TPSS gives Ga3AlN2As2 (space group P3m1) an average volume per atom of 16.7 Å^3/atom.
r2SCAN+rVV10 predicts that Al$_2$Cu (space group P4/mmm) has an average volume per atom of 15.8 Å^3/atom. Experiment gives Al2Cu (I4/mcm) a volume of 14.96 Å³/atom (diffraction).
DFT (PBE) predicts that D022 VNi$_3$ (pressurized to 3 GPa) has a density of states within about 0.2 eV of the Fermi energy of 0.645 states/eV per atom and a ⟨v$_F$⟩ of 2.785 10⁵ m/s.
DFT (PBE) predicts that ordered In$_{0.5}$Sc$_{0.5}$N (space group P3m1) (remark: doubtful) has a m$_h$* (harmonic average over directions) of 0.556 m₀.